Calculated properties

[GLLB-SC] beta-quartz SiO2, +1.6% strain along [0001], no Poisson relaxation: calculated smallest direct gap = 9.832 eV; vs experiment: unstrained SiO2 (P42/mnm): optical gap 8.75 eV (single crystal, 290 K, optical absorption threshold)
[r2SCAN meta-GGA] Ca2SiO4 (space group P21/m): calculated smallest direct gap = 5.419 eV
[r2SCAN+D4] C18H14O2Se2 (space group P-1), +3% equibiaxial strain in (001): calculated smallest direct gap = 1.133 eV
[HSE06 hybrid DFT] V2TiSrO8 (space group P-3m1), (11-20)-plane biaxial strain: +3.6%, cell clamped out of plane: calculated smallest direct gap = 3.709 eV, strain-induced change in total energy = 18.04 meV/atom, average of the two in-plane principal stresses (tension taken as positive) = 5.365 GPa
[HSE06 hybrid DFT] epsilon-Bi2O3, uniaxial [100] strain of +1%: calculated smallest direct gap = 3.262 eV, median optical transition energy = 7.059 eV; vs experiment: unstrained Bi2O3 (β, tetragonal, P-421c): band gap 2.58 eV
[r2SCAN meta-GGA] Ta2O5 (space group Pmmn), +1% strain along [100], no Poisson relaxation: calculated smallest direct gap = 3.220 eV; vs experiment: unstrained Ta2O5 (Amm2): band gap 4.0 eV (powder, diffuse reflectance)
[LC-ωPBE] SrSiVBiO8 (space group P3): calculated smallest direct gap = 8.175 eV
[DFT (PBEsol)] MgHgSe2 (space group R3m), using the HgMgS2 cell parameters: calculated smallest direct gap = 0.498 eV
[TPSSh] AlCd2NS2 (space group Cmc21), using the Zn2AlNS2 cell parameters: calculated smallest direct gap = 2.816 eV
[DD-r2SCANH] CH7Ga3O (space group P-1), at 1.5 GPa: calculated smallest direct gap = 4.508 eV
[DFT (PBEsol)] KScC2O6 (space group R-3), on the lattice of KTlC2O6: calculated smallest direct gap = 3.829 eV
[HSE06 hybrid DFT] Hg5Pb3Se8 (space group P3m1), using the Pb3Hg5S8 cell parameters: calculated smallest direct gap = 0.770 eV